1. SnSi2N4 in P21/m, Sb(Si) center (site 2 of 2), on 1 of 8 sublattice sites: DFT-r2SCAN a-axis length 8.034 angstrom, b 3.145 angstrom, cell length c 8.214 angstrom, average distance from the impurity site to the 4 nearest atoms 2.007 angstrom, change in average atomic volume 4.380 %
2. palladium ditelluride (PdTe2) in Pa-3: DFT-PBEsol (remark: doubtful: it includes the strain energy of another functional's geometry) ΔEf -0.31 eV/atom; vs experiment: PdTe2 (P-3m1): formation enthalpy = -75.75 kJ/mol (298.15 K, solution calorimetry)
3. ZnAl2 in Immm, (001) surface, 8.5 Å film: PBE+D3 calculated bandgap 0.00 eV
4. FeTi2O4 in Fd-3m: DFT-PBE (remark: doubtful) calculated bandgap 0.00 eV
5. SrCdSi3(100) surface in I4mm, 7.0 Å thick film: DFT-PBE surface formation energy 0.45 J/m^2
6. Zn2SeTe in P-4m2, neutral Se-on-Te antisite, 32-atom cell, from the pure elements: RPBE (remark: doubtful: it includes the strain energy of another functional's geometry) formation enthalpy -0.74 eV
7. PtNiGa2(110) surface in P4/mmm, 8.5 Å thick film: DFT-PBEsol calculated bandgap 0.00 eV
8. Nb2VCN2 in Amm2: DFT-r2SCAN a-axis length 2.805 angstrom, b 2.920 angstrom, cell length c 15.11 angstrom, density 7.427 g/cm3, average nearest-neighbor distance 2.180 angstrom, mean interatomic distance between vanadium and its 6 nearest neighbouring atoms 2.158 angstrom
9. LuSc3Ga2Al2O12 in R3: PBE0 (remark: doubtful: it includes the strain energy of another functional's geometry) enthalpy of mixing ΔH_mix from the R3 end members Lu2GaAlO6 and Sc2GaAlO6 4.838 meV/atom
10. CoPtPdNi(110) surface in P4mm, 5.6 Å thick film: DFT-PBE (remark: doubtful: it includes the strain energy of another functional's geometry) surface formation energy 2.17 J/m^2
11. epsilon-molybdic oxide: HSE06@PBE calculated smallest direct gap 4.278 eV; vs experiment: MoO3 (orthorhombic alpha-MoO3, Pnma): smallest direct gap = 3.2 eV (nanostructure, diffuse reflectance spectroscopy)
12. ordered Ta0.5Nb0.5N(010) surface in Pmm2, 4.4 Å thick film: DFT-r2SCAN surface formation energy 3.36 J/m^2